The (10-10) surface of WTiN2 (P-3m1) (9.9 Å film) was studied in PBE, where its WF equals 3.78 eV.
Within PBE, a (11-20)-oriented film of CuTi (thickness ≈ 8 Å, Nb substituted for the outermost Ti) is found to have a WF of 3.72 eV.
A (110)-oriented film of In (thickness ≈ 13 Å, W substituted for the outermost In) was studied in PBEsol, where its WF equals 5.19 eV.
alpha-PbO2-type GeO2 (Pbcn) was studied in B3LYP, where its calculated energy band gap equals 4.06 eV. In the lab, GeO2 (rutile, P42/mnm) shows a band gap of 4.6 eV (single crystal, spectroscopic ellipsometry).